Crystal	Space group	System	Theory	Remark	Result	measured
In5As4Sb	R3m	(11-20) surface, 4.4 Å film	GGA-PBEsol	-	mean distance to the closest neighbouring atom 2.612 Å; separation of the film's two opposite outermost atomic planes 3.197 Å; shortest nearest-neighbor distance 2.587 Å	-
Bi2Te3-type In2Te3	R-3m	-	PBE+D3(BJ)	-	mean density of states in a window of roughly ±0.2 eV centred on E_F 0.272 states/eV per atom	-
4H-SiC	P63mc	(10-10)-oriented surface, 5.4 Å slab, dangling bonds saturated with H	GGA-PBE	-	nucleus-to-nucleus film thickness excluding hydrogen atoms 4.434 Å; d_min (non-H atoms only) 1.882 Å	-
ScAl2InO6	Cm	-	MACE-MPA-0 (machine-learned potential)	-	cell volume per atom 11.4 Å³/atom	-
Y3Sc2InN6	P2/m	neutral Y vacancy defect (VY) (site 1 of 2), supercell of 24 atoms	DFT-LDA	doubtful	total magnetic moment per cell 0.429 μ_B; maximum site-projected spin moment 0.314 μ_B	-
BiSb3Se4Te2	Pm	-	PET-OMAD-S+D3(BJ) (machine-learned potential)	-	formation energy per atom -0.21 eV per atom	-
PbMgSeTe	R3m	(11-20) surface, 8.5 Å film	GGA-PBE	-	surface energy σ 0.24 J/m^2	-
LaRu2As2	I4/mmm	(100)-oriented surface, thickness t = 8.4 Å	GGA-PBEsol	-	mean density of states in a window of roughly ±0.2 eV centred on E_F 0.710 states/eV per atom	-
GaAs	P-3m1	-	r²SCAN	-	mean density of states in a window of roughly ±0.4 eV centred on E_F 0.435 states/eV per atom	-
NaAgClBr	R3m	(11-20)-oriented surface, thickness t = 8.3 Å	DFT-LDA	-	electron affinity (EA) 3.74 eV	-
RuNiSi4	-	(101)-cut slab, slab thickness ca. 13 Å, Miller indices {111} in the underlying cubic lattice, Ge substitution at the outermost Si positions	r²SCAN	-	work function 4.62 eV	-
Sb4Te5Se	Cm	(010) surface, 8.5 Å film	r²SCAN	-	ionization potential 4.99 eV	-
BaCuGaP2	I-4m2	(100) surface, 7.9 Å film	GGA-PBE	-	surface energy σ 0.54 J/m^2	-
LiBiO3	R-3c	(11-20)-oriented surface, thickness t = 5.4 Å	GGA-PBEsol	-	surface energy σ 1.04 J/m^2	-
CuPt-ordered Ga0.5Al0.5As	R3m	-	r²SCAN	-	unit cell dimension a 4.011 Å; c 19.65 Å	-
Ba2NbRuO6	Fm-3m	-	GGA-PBE	-	alloy formation enthalpy from the Pm-3m parent compounds BaNbO3 and BaRuO3 -121.4 meV/atom; Poisson's ratio (Voigt–Reuss–Hill average) 0.280; polycrystalline longitudinal elastic wave velocity v_l 6.338 km s⁻¹; shear sound speed (polycrystalline) 3.505 km s⁻¹; elastic-constant Debye temperature T_D 488.1 K	-
Ga6PNAs3Sb	Cm	-	GGA-PBE	-	mean P–neighbor distance (4 nearest neighbors) 2.448 Å; mean N–neighbor distance (4 nearest neighbors) 2.127 Å	-
ordered Ga0.5Al0.5N	-	(110)-cut slab, slab thickness ca. 8 Å, Miller indices {100} in the underlying cubic lattice, Y substitution at the outermost Al positions	GGA-PBEsol	doubtful	mean density of states in a window of roughly ±0.2 eV centred on E_F 0.066 states/eV per atom	-
Cd2Zn2Se3S	Fmm2	-	Stillinger-Weber (force field)	-	cell volume per atom 24.4 Å³/atom	-
AlN	P-6m2	-	r²SCAN+rVV10	-	largest normal-mode wavenumber at the simulation cell's Brillouin-zone center 906.3 cm-1	-
YIn3	-	(111)-cut slab, ~11 Å thick	GGA-PBE	-	work function 3.94 eV	-
CaI2	P-3m1	-	PBE+D3(BJ)	-	largest normal-mode wavenumber at the simulation cell's Brillouin-zone center 215.4 cm-1	-
SrCaMg2O8	P-1	-	SevenNet-0 (machine-learned potential)	-	cell volume per atom 11.8 Å³/atom	-
ordered In0.5Ga0.5Se	R3m	2D sheet, 4-layer	PBE+D3(BJ)	doubtful	ionization potential 5.59 eV	-
Li2RhGa	F-43m	(110)-oriented surface, thickness t = 8.4 Å	DFT-LDA	doubtful: it includes the strain energy of another functional's geometry	surface energy σ 1.28 J/m^2	-
hcp La	P63/mmc	(10-10)-oriented surface, thickness t = 9.5 Å	revPBE+D3(BJ)	doubtful: it includes the strain energy of another functional's geometry	surface energy σ 1.15 J/m^2	-
LaRuSi	P4/nmm	Cu on the Ru site (CuRu), 1-in-8 replacement	GGA-PBEsol	-	unit cell dimension a 4.165 Å; c 7.105 Å; ⟨d⟩ from the doped site to its 4 NNs 2.460 Å; change in average atomic volume -1.007 %	-
Cd2HgS2Se	Cm	-	HSE06@PBE	-	calculated band gap 1.15 eV	-
In3Ga2PAs4	R3m	(11-20)-oriented surface, thickness t = 4.2 Å	GGA-PBE	-	electron affinity (EA) 3.65 eV	-
MoSeTe	P-3m1	2D sheet, 5-layer	PBE+D3(BJ)	doubtful	ionization potential 4.10 eV	-
Ga3Te2Se	Cm	sheet, 2 layers	HSE06@PBE	-	calculated band gap 1.78 eV	Ga3Te2Se (alloy, C2/m): band gap 1.78 eV (nanostructure, room-temperature photoluminescence)
Ni2O3	R-3c	-	DFT-LDA	-	Fermi-level density of states 0.813 states/eV per atom; maximum site-projected spin moment 0.000 μ_B	-